First-principles data

PBE+D3(BJ) predicts that a sheet of CdCl2 in P-4m2 (4 layers) has an ionization potential (IP) of 7.81 eV.
MS2 predicts that a nanosheet of rhombohedral Sn2GeSe6 in #148 (1 layer) has an ionization potential (IP) of 6.02 eV.
r2SCAN+D4 predicts that a nanosheet of rhombohedral bismuth(III) sulfide in #166 (1 layer) has an ionization potential (IP) of 6.65 eV.
GGA-PBEsol predicts that a cubic TiNiSi(110) slab in #216 (3.9 Å film) has an ionization potential (IP) of 4.16 eV.
PBE+D3(BJ) predicts that a sheet of Ga2Te2ClI in P2/m (1 layer) (remark: doubtful) has an ionization potential (IP) of 6.07 eV.
DFT-LDA gives a nanosheet of rhombohedral AsSbSTe2 in #160 (2 layers) (remark: doubtful) an ionization potential (IP) of 5.02 eV.
DFT-LDA predicts that an orthorhombic In2AlAs2Sb(010) slab in #44 (8.6 Å film) has an ionization potential (IP) of 4.87 eV.
GGA-PBE predicts that a rhombohedral silver indium telluride(11-20) slab in #160 (4.7 Å film) has an ionization potential (IP) of 5.39 eV.
Experimentally, the (110) surface of ZnS (F-43m) has an ionisation energy of 7.5 eV ((110) face, photoemission). PBE+D3(BJ) predicts that a zinc blende ZnS(110) slab in #216 (3.8 Å film) has an ionization potential (IP) of 6.07 eV.
HSE03 predicts that a monoclinic SnGeS2(010) slab in #8 (7.9 Å film) has an ionization potential (IP) of 5.09 eV.
HSE06+D3(BJ) predicts that a nanosheet of 6H-cadmium(II) iodide in #164 (3 layers) has an ionization potential (IP) of 6.92 eV.
HSE06@PBE predicts that a (110) film of GaSb (about 11 Å thick, with As for the outermost Sb) has an ionization potential (IP) of 4.90 eV.
GGA-PBEsol predicts that a tetragonal TaPO5(100) slab in #129 (16.2 Å film) has an ionization potential (IP) of 7.66 eV.
GGA-PBE predicts that a monoclinic GaAlN2(010) slab in #8 (6.3 Å film) has an ionization potential (IP) of 5.86 eV.
GGA-PBEsol gives an orthorhombic CsRbPt3S4(110) slab in #42 (5.5 Å film) an ionization potential (IP) of 3.47 eV.
DFT-LDA predicts that an orthorhombic Ga3P2As(010) slab in #44 (11.7 Å film) has an ionization potential (IP) of 5.20 eV.
PBE+D3(BJ) predicts that a trigonal Mg2ZnO3(10-10) slab in #164 (7.8 Å film) has an ionization potential (IP) of 3.98 eV.
DFT-LDA gives a sheet of InGaSe2 in P-3m1 (2 layers) an ionization potential (IP) of 5.90 eV.
DFT-LDA predicts that a nanosheet of chromium(III) oxychloride has an ionization potential (IP) of 5.46 eV.
SCAN predicts that the (010) surface of orthorhombic MgSiN2 in Pna21 (16.2 Å film) has an ionization potential (IP) of 5.73 eV.
GGA-PBE predicts that a wurtzite SiGe(10-10) slab (10.3 Å film, hydrogen-capped) has an ionization potential (IP) of 4.44 eV.
GGA-PBEsol predicts that an orthorhombic BaSbBr(010) slab in #43 (12.8 Å film) has an ionization potential (IP) of 3.47 eV.
GGA-PBE gives a monoclinic In3GaSb4(010) slab in #8 (11.5 Å film) an ionization potential (IP) of 4.53 eV.
GGA-PBE predicts that an orthorhombic GeSiO4(110) slab in #20 (15.2 Å film) has an ionization potential (IP) of 8.22 eV.
HSE06@PBE gives a nanosheet of monoclinic InGaSeTe in #8 (3 layers) (remark: doubtful) an ionization potential (IP) of 5.48 eV.
HSE gives the (100) surface of Mg6SiSnGe in Imm2 (4.6 Å film) an ionization potential (IP) of 3.99 eV.
GGA-PBE gives a tetragonal PbSn4Te5(110) slab in #139 (12.9 Å film) an ionization potential (IP) of 4.17 eV.
DFT-LDA gives a nanosheet of rhombohedral Bi2Te2S in #160 (1 layer) (remark: doubtful) an ionization potential (IP) of 4.70 eV.
PBE+D3(BJ) gives a sheet of In2SeS in Cm (1 layer) an ionization potential (IP) of 6.17 eV.
Experiment gives the (110) surface of ZnSe (F-43m) an ionisation energy of 6.82 eV ((110) face). HSE06@PBE gives a zinc(II) selenide(110) slab (11.9 Å film) an ionization potential (IP) of 6.34 eV.
r²SCAN predicts that a nanosheet of AlGaTe2 has an ionization potential (IP) of 5.16 eV.
GGA-PBEsol gives a rhombohedral ScAlN2(10-10) slab in #166 (3.5 Å film) an ionization potential (IP) of 4.42 eV.